According to r2SCAN+rVV10, HfNbS2Te2 [P3m1] (remark: without LO-TO splitting) has a highest zone-center phonon frequency of 321 cm⁻¹.
At the r²SCAN level, Zr3Ru [Immm] (remark: without LO-TO splitting) shows a highest zone-center phonon frequency of 219 cm⁻¹.
According to r²SCAN, cubic perovskite strontium ferrate(IV) (+1.5% (110) biaxial strain) (remark: without LO-TO splitting) has a highest zone-center phonon frequency of 530 cm⁻¹. Experiment gives unstrained SrFeO3 (cubic perovskite, Pm-3m) a highest zone-centre phonon of 559 cm⁻¹ (300 K, far-infrared ellipsometry).
According to PET-OMat-S (machine-learned potential), ZrNiZnAl [P-3m1] (remark: without LO-TO splitting) has a highest zone-center phonon frequency of 309 cm⁻¹.
At the PBEsol level, ZnSbAs [P3m1] (remark: without LO-TO splitting) shows a highest zone-center phonon frequency of 153 cm⁻¹.
According to PET-OMAD-S (machine-learned potential), TiCuGa2 [P4/mmm] (remark: without LO-TO splitting) has a highest zone-center phonon frequency of 280 cm⁻¹.
At the PBEsol level, BeOsGe [I4mm] (remark: without LO-TO splitting) shows a highest zone-center phonon frequency of 483 cm⁻¹.
At the r2SCAN+D3(BJ)-ATM level, CsBi2F7 [Cmmm] (remark: without LO-TO splitting) shows a highest zone-center phonon frequency of 455 cm⁻¹.
At the PET-OMAD-S (machine-learned potential) level, LuAuSSe [R-3m] (remark: without LO-TO splitting) shows a highest zone-center phonon frequency of 279 cm⁻¹.
At the r²SCAN level, Ga4AlAs3Sb2 [R3m] (+2.4% (10-10) biaxial strain) (remark: without LO-TO splitting) shows a highest zone-center phonon frequency of 347 cm⁻¹.
At the optB86b-vdW level, VRhGe [F-43m] (remark: without LO-TO splitting) shows a highest zone-center phonon frequency of 252 cm⁻¹.
At the HSE06 level, TaSi [I41md] (on the lattice of TaAs) (remark: without LO-TO splitting) shows a highest zone-center phonon frequency of 378 cm⁻¹.
At the PBEsol level, Zr2NbC2N [I4/mmm] (remark: without LO-TO splitting) shows a highest zone-center phonon frequency of 582 cm⁻¹.
At the HSE06 level, Nb2MoZn [P4/mmm] ([110] axis strained uniaxially by -0.75%) (remark: without LO-TO splitting) shows a highest zone-center phonon frequency of 259 cm⁻¹.
According to r²SCAN, LiScSn2O6 [R3] ([0001] axis strained uniaxially by +1.2%) (remark: without LO-TO splitting) has a highest zone-center phonon frequency of 697 cm⁻¹.
At the HSE06+D3 level, silicon diselenide [Ibam] (under an applied pressure of 8 GPa) (remark: without LO-TO splitting) shows a highest zone-center phonon frequency of 539 cm⁻¹. Experimentally, SiSe2 (bulk chain structure of edge-sharing tetrahedra, Ibam) at ambient pressure has a highest zone-centre phonon of 515 cm⁻¹ (Raman).